DFT results

[HISS] ZrTaNb6 (Amm2), +1.2% shear strain between [001] and [010]: calculated electronic band gap = 0.0 eV
[PBEsol] Ag3NbS2Se2 (Cmm2): B0 = 28 GPa
[MS1] CoNi5Cu4 (P4/mmm): largest local spin magnetic moment μ_spin = 1.935 μ_B
[PBEsol] Cr5Co3 (Cmmm, orthorhombic): calculated density = 8.432 g/cm^3, average nearest-neighbor distance = 2.357 Å, unit-cell parameter a = 5.850 Å, length of lattice vector b = 7.688 Å, c = 3.825 Å, mean distance between the cobalt site and the 14 closest atoms = 2.572 Å
[HSE06+D3(BJ)] ZrPt4S4Se6 (P3m1) (remark: doubtful: it includes the strain energy of another functional's geometry): E_f = -0.7 eV/atom
[SG4] Cs4TlAs3 (Pmm2, orthorhombic): average DOS within approximately ±0.2 eV of the Fermi level = 0.390 states/eV per atom
[LDA] MgZnPb (P6_3/mmc, hexagonal): E_f = 0.1 eV/atom
[r2SCAN+D3(BJ)] ordered Sn0.5Ge0.5Bi2Te4 (Cm, monoclinic), uniaxial strain ε = -1.5% along [010]: unit-cell parameter a = 28.76 Å, length of lattice vector b = 4.295 Å, c = 7.586 Å, calculated density = 7.293 g/cm^3, average nearest-neighbor distance = 3.016 Å, shortest Bi–neighbor distance in the first coordination shell = 3.035 Å
[r2SCAN] C4F6 (R-3m, rhombohedral): calculated electronic band gap = 6.6 eV
[PBEsol] Ta2Pd4Au3 (C2/m, monoclinic): cell volume per atom = 16 Å^3/atom
[r2SCAN] Al3BNP3 (Cm, monoclinic), -2% (010) biaxial strain: unit-cell parameter a = 11.45 Å, length of lattice vector b = 3.547 Å, c = 6.048 Å, calculated density = 2.721 g/cm^3, average nearest-neighbor distance = 1.968 Å, shortest B–neighbor distance in the first coordination shell = 1.595 Å
[PBEsol+D3(BJ)] bismuth oxyselenide (I4/mmm, tetragonal), uniaxial strain ε = +1.5% along [100] (remark: doubtful: the gap is so narrow that the bands may be inverted): hole eff. mass (directional harmonic avg.) = 0.463 m₀ [experiment: unstrained Bi2O2Se (I4/mmm): hole mass = 0.3 m_e (single crystal, transverse, ARPES)]
[EAM (force field)] Pd5Ni (C2/m, monoclinic): B0 = 190 GPa
[PBEsol+DMFT] HfVO4 (P-42_1m, tetragonal): largest paramagnetic-state d-shell local moment at long times = 0.947 μ_B, largest instantaneous d-shell magnetic moment = 1.534 μ_B
[r2SCAN] Co2BiO6 (P-31m, trigonal): magnetization M = 0.2 μB/atom
[DD-r2SCANH] Hg2GaAlCl4 (Cm): calculated electronic band gap = 1.6 eV